In2PbFeCl6 in No. 148, -2.4% uniaxial strain along [11-20], other dimensions held / DFT-r2SCAN / calculated band gap: 0.8 eV
C5H8NO3PS in No. 14 / r²SCAN+D4 (remark: doubtful) / hole mass (harmonic mean over directions): 4.930 m_e
Ni4AuIn in C2/m / vdW-DF-C09 / formation energy: 0.0 eV per atom
Ti2MoNi in No. 225 / DFT-r2SCAN / volume: 14 Å³ per atom
Mn2SeTe in Cm / DFT-r2SCAN / volume: 28 Å³ per atom
Pb3ZrTiRuO9 in No. 38, +1.2% biaxial strain in the (100) plane / DFT-HSE06 / density of states within about 0.4 eV of the Fermi level: 0.056 states/eV per atom / spin polarisation near the Fermi level: -99.98 % / largest spin moment on one atom: 1.245 μB / energy relative to the unstrained cell: 2.566 meV/atom / mean in-plane stress, positive in tension: 2.504 GPa
K2In2IBr5 in No. 1 / DFT-HSE06 / bulk modulus: 13 GPa
Y3Rh2ZnIn3 in No. 189 / PET-OMat-S (machine-learned potential) / volume: 22 Å³ per atom
LaCoIrAsP in No. 21 / MS-PBEl / formation energy: -0.8 eV per atom
CuTa2Sb3 in No. 115 / DFT-PBEsol (remark: without LO-TO splitting) / highest zone-center phonon: 204 cm⁻¹
RuPd3Co2 in P3m1 / DFT-r2SCAN / density: 10.98 g/cm³ / mean distance to the nearest neighbour: 2.586 Å / lattice constant a: 2.686 Å / lattice constant c: 13.03 Å / mean distance from the Pd site to its 12 nearest neighbours: 2.726 Å
Pd2Si in No. 189, -1.5% uniaxial strain along [11-20] / DFT-HSE06 / volume: 14 Å³ per atom; vs experimental value: unstrained Pd2Si (P-62m): volume 13.94 Å³/atom (diffraction)